DFT-HSE06 run on ordered In0.6Al0.4P (space group I-4m2, tetragonal), -1% (001) biaxial strain finished: calculated smallest direct gap = 2.093 eV; vs experimental value: In0.6Al0.4P (alloy, P63mc): band gap = 2.23 eV (nanostructure, 300 K, photoluminescence)
DFT (LDA) run on ordered Ag2Te0.5Se0.5 (space group P4mm, tetragonal) finished: E_form = 0.05 eV atom⁻¹
DFT-PBEsol run on Zr4B2SbS (space group P-6m2, hexagonal) finished: E_form = -1.03 eV atom⁻¹
DFT-PBEsol run on CsScS2 (space group R-3m, rhombohedral) (remark: without LO-TO splitting) finished: highest Γ-point phonon frequency = 319 1/cm
PET-OMAD-S (machine-learned potential) run on BaPd5 (space group P6/mmm, hexagonal) finished: modulus of rigidity (Hill average) = 46.53 GPa, modulus of elasticity (Hill average) = 123.0 GPa, C11 = 152.4 GPa, C12 = 77.26 GPa, C13 = 96.43 GPa, C33 = 211.0 GPa
DFT-HSE06 run on MnGa (space group Cmcm) finished: average volume per atom = 16.0 Å³/atom
GW (G₀W₀@HSE06) run on MgGeAs2 (space group I-42d), at 2 GPa finished: calculated band gap = 1.97 eV
rVV10 run on CaSnBr4 (space group C2/m, monoclinic) finished: average volume per atom = 33.3 Å³/atom